First-principles data

Calculations on LuO8ScTa2 (P2, monoclinic) (uniaxially strained by +3% along [001]) with GGA-PBE yield a hole mass (harmonic mean over directions) of 2.598 m_e, an energy relative to the unstrained cell of 6.717 meV/atom and a uniaxial stress, positive in tension of 6.044 GPa.
Calculations on HgZnS2 (Cm) (-3% uniaxial strain along [010]) with r²SCAN yield a hole mass (harmonic mean over directions) of 0.316 m_e, an energy relative to the unstrained cell of 4.063 meV/atom and a uniaxial stress, positive in tension of -1.915 GPa.
With AM05, we obtain for SnGeO4 (P-421m) a hole mass (harmonic mean over directions) of 1.493 m_e.
Calculations on Al5BiSb4 (R3m, rhombohedral) with DFT-LDA yield a hole mass (harmonic mean over directions) of 0.161 m_e.
Calculations on CsLiH4SO5 (Cm) (+1.5% biaxial strain in the (001) plane) with r2SCAN+rVV10 (remark: doubtful) yield a hole mass (harmonic mean over directions) of 3.208 m_e.
Calculations on an ultrathin sheet of InTe with DFT-LDA yield a hole mass (harmonic mean over directions) of 3.764 m_e.
With DFT-LDA, we obtain for MgO3Zn2 (Cm, monoclinic) (-1% equibiaxial strain in (001)) a hole mass (harmonic mean over directions) of 0.695 m_e.
With r2SCAN+D3(BJ), we obtain for ordered Si0.25Ge0.75C (P-43m, cubic) (uniaxially strained by +2% along [001]) a hole mass (harmonic mean over directions) of 0.441 m_e, an energy relative to the unstrained cell of 4.302 meV/atom and a uniaxial stress, positive in tension of 6.167 GPa.
With DFT-LDA, we obtain for SnPtS4 (C2/m) (+3% biaxial strain in the (001) plane, other dimensions held) (remark: doubtful) a hole mass (harmonic mean over directions) of 0.732 m_e.
Calculations on La2LuO6Y (P3m1, trigonal) (-2% equibiaxial strain in (0001)) with GGA-PBEsol (remark: doubtful) yield a hole mass (harmonic mean over directions) of 1.504 m_e.
Calculations on LaNO2Zr (I212121, orthorhombic) (at the lattice parameters of LaTiNO2) with GGA-PBEsol (remark: doubtful) yield a hole mass (harmonic mean over directions) of 1.045 m_e.
With GGA-PBEsol, we obtain for NaBr (Fm-3m) (on the lattice of AgBr) a hole mass (harmonic mean over directions) of 0.838 m_e, a shear modulus (Hill average) of 16.74 GPa, a Young's modulus (Hill average) of 43.85 GPa, an elastic constant C11 of 84.51 GPa and an elastic constant C12 of 15.26 GPa. Experiment gives unstrained NaBr (Fm-3m) a shear modulus of 11.6 GPa, a C11 of 40.37 GPa (single crystal, 298 K) and a C12 of 10.01 GPa (300 K). Experiment gives unstrained NaBr (cubic, Fm-3m) a Young's modulus of 28 GPa (293 K, polycrystal average from single-crystal data).
Calculations on O6PbSrZr2 (I-42m, tetragonal) with GGA-PBE (remark: doubtful) yield a hole mass (harmonic mean over directions) of 1.500 m_e.
With PBE+D3(BJ), we obtain for Ca2F6Mg2O (Pmmn, orthorhombic) (-2% equibiaxial strain in (001)) (remark: doubtful) a hole mass (harmonic mean over directions) of 9.335 m_e.
With PBE+SOC, we obtain for ordered Mg0.5Cd0.5Te (P3m1, trigonal) (+1.5% equibiaxial strain in (0001)) a hole mass (harmonic mean over directions) of 0.234 m_e.
Calculations on ordered In0.75Al0.25N (Cm, monoclinic) with GGA-PBEsol yield a hole mass (harmonic mean over directions) of 0.175 m_e.